Computed values

| compound | space group | system | experimental value | method | remark | result |
|---|---|---|---|---|---|---|
| Bi2CN2O2 | P-3m1, No. 164 | - | - | G0W0+BSE | - | reflectance R at λ = 589 nm 23.11 %; n(589 nm) 2.852 |
| Sc5InN6 | P4/mmm | -2% biaxial strain in the (001) plane | - | DFT-r2SCAN | - | calculated electronic band gap 0.50 eV |
| Cs2MgCdP2 | P-4m2, No. 115 | - | - | PET-OMat-S (machine-learned potential) | without LO-TO splitting | maximum zone-center phonon frequency (no LO-TO splitting) 281 cm-1 |
| Co2InGe | Fm-3m | - | - | BEEF-vdW | - | net spin moment 0.36 μB/atom |
| ThNF | R-3m, No. 166 | - | - | DFT-PBEsol | - | elastic stiffness coefficient c13 94.08 GPa; elastic stiffness coefficient c33 214.5 GPa; elastic stiffness coefficient c44 66.29 GPa; VRH Poisson's ratio 0.304; isotropic aggregate V_P 4.958 km/s; polycrystalline transverse sound velocity 2.631 km/s |
| Sn2Si5C | I-4, No. 82 | (001)-plane biaxial strain: +3.6%, cell clamped out of plane | - | DFT-r2SCAN | - | nearest-neighbor distance averaged over all atoms 2.209 Å; shortest bond length from Si to its first coordination sphere 1.986 Å; maximum first-shell bond length around silicon 2.412 Å |
| TaPd7 | I4/mmm, No. 139 | - | - | PBEsol+DMFT | - | max. long-lived d moment (PM state) 0.045 μB; largest instantaneous d-shell magnetic moment 0.758 μB; mass enhancement factor 1.065 |
| Sc2FeIn4Sn2 | I4/mmm | - | - | DFT-r2SCAN | - | density of electronic states g(E) within roughly 0.2 eV on either side of the Fermi level 0.406 states/eV per atom; arithmetic mean of the Voigt and Reuss shear moduli 25.37 GPa; Young's modulus E in the Hill approximation 68.43 GPa; elastic stiffness coefficient c11 123.7 GPa; elastic stiffness coefficient c12 33.76 GPa; elastic stiffness coefficient c13 59.40 GPa |
| Fe5Co2Sn | I4/mmm, No. 139 | - | - | DFT-HSE06 | - | ΔE_f -0.16 eV atom⁻¹ |
| InNi4 | Immm, No. 71 | ferromagnetically ordered | - | mBEEF | - | calculated electronic band gap 0.00 eV |
| GeSSe | Ima2 | on the lattice of SiSSe | - | optB88-vdW | - | CBM effective mass 0.51 m_e |
| ScPtCo2 | P4/mmm | - | - | DFT-HSE06 | without LO-TO splitting | maximum zone-center phonon frequency (no LO-TO splitting) 262 cm-1 |
| CuIn3Sb2Se2 | P-4m2, No. 115 | - | - | PET-OMAD-S (machine-learned potential) | - | elastic stiffness coefficient c44 24.81 GPa; VRH Poisson's ratio 0.336; isotropic aggregate V_P 3.548 km/s; polycrystalline transverse sound velocity 1.765 km/s; Θ_D (elastic) 192.0 K |
| Pd4Co4Si3Ge | Pm, No. 6 | - | - | DFT-PBEsol | - | density of electronic states g(E) within roughly 0.4 eV on either side of the Fermi level 0.707 states/eV per atom; near-E_F spin polarization -27.28 %; maximum atom-resolved spin moment 0.697 μB |
| C8H10N2O6 | P1, No. 1 | ε_[100] = -2.4%, uniaxial | unstrained C8H10N2O6 (P1): volume = 9.63 Å³/atom (293 K, diffraction) | r²SCAN+D3(BJ) | - | mean atomic volume 8.9 Å³/atom |
| Cs4Li2PBi | Amm2, No. 38 | - | - | DFT-PBEsol | without LO-TO splitting | maximum zone-center phonon frequency (no LO-TO splitting) 477 cm-1 |